DFT results

According to LDA, 10H-silicon carbide (space group P3m1) (ε_[0001] = -0.5%, uniaxial) has a cell volume per atom of 10.2 Å³ per atom. In the lab, unstrained SiC (P3m1) shows a volume of 10.34 Å³/atom (diffraction).

According to SevenNet-0 (machine-learned potential), ZrAgZn intermetallic (space group P-6m2) has a cell volume per atom of 18.6 Å³ per atom.